First-principles data

Q: What does SevenNet-0 (machine-learned potential) give for monoclinic Sn3In5AuAg3 (Cm)?
A: The volume is 25.7 Å³/atom.

Q: What does hybrid DFT (HSE06) give for Zn3V2O8 (R-3m) (+1% biaxial strain in the (0001) plane)?
A: The theoretical smallest direct gap is 4.670 eV, the energy relative to the unstrained cell is 1.423 meV/atom and the mean in-plane stress, positive in tension is 2.033 GPa.
Measurements on unstrained Zn3V2O8 (Cmce) find a band gap of 2.96 eV (powder, UV-vis absorption edge with integrating sphere).

Q: What does DFT (r2SCAN) give for Ga3Al4N3As4 (Imm2) (+4.5% shear strain between [010] and [001])?
A: The density of states within about 0.4 eV of the Fermi level is 0.099 states/eV per atom, the energy relative to the unstrained cell is 7.767 meV/atom and the shear stress is 3.271 GPa.

Q: What does DFT (r2SCAN) give for cubic Hg3PbS4 (P-43m)?
A: The volume is 28.2 Å³/atom.

Task: estimate the MS-B86bl result for tetragonal Nb2TiSi2 (P4/mbm) (remark: doubtful: it includes the strain energy of another functional's geometry).
Answer: energy of formation -0.76 eV/atom

Task: estimate the hybrid DFT (HSE06) result for Mg2ScSbO6 (R3).
Answer: mean electron mass 0.47 m_e

Q: What does PBEsol+U give for tetragonal ordered Ba0.5Sr0.5TiO3 (P4/mmm) (using the BaSrZr2O6 cell parameters) (remark: doubtful)?
A: The hole mass (harmonic mean over directions) is 1.241 m_e.

Task: estimate the EV93 result for Fe2Pt (Fd-3m) (spins up-up-down-down).
Answer: net moment 0.00 μB/atom

Task: estimate the DFT-PBEsol result for Ni2AuIn (Fm-3m).
Answer: theoretical band gap 0.00 eV

Q: What does DFT-PBEsol give for YSbCu2Te4 (P2/m)?
A: The theoretical band gap is 0.91 eV.

Task: estimate the r2SCAN+rVV10 result for tetragonal In4RhLa2Si2 (I4/mmm).
Answer: density of states within about 0.2 eV of the Fermi level 0.418 states/eV per atom

Q: What does DFT-PBEsol give for Ti4O5 (I4/m) (-1% biaxial strain in the (100) plane)?
A: The volume is 9.7 Å³/atom.

Q: What does DFT (LDA) give for monoclinic TaSn2VTe7Se (Pm) (under 4 GPa pressure)?
A: The density of states within about 0.4 eV of the Fermi level is 0.509 states/eV per atom.

Q: What does DFT-PBEsol give for cubic SnTlCaNa (F-43m)?
A: The bulk modulus is 33 GPa.

Task: estimate the DFT-PBEsol result for rocksalt cobalt monoxide ((110) plane strained biaxially by -0.8%) (remark: not the ground state).
Answer: density 6.892 g/cm³, mean distance to the nearest neighbour 2.063 Å, shortest distance from Co to its first shell of neighbours 2.063 Å, longest distance from Co to its first shell of neighbours 2.092 Å and strain normal to the (110) plane 2.003 %
As measured, unstrained CoO (cubic, Fm-3m) has a density of 6.45 g/cm³ (298 K).

Q: What does AM05 give for chalcopyrite cadmium tin diarsenide?
A: The energy of formation is -0.11 eV/atom.
Experiment gives it a formation enthalpy of -60.7 kJ/mol.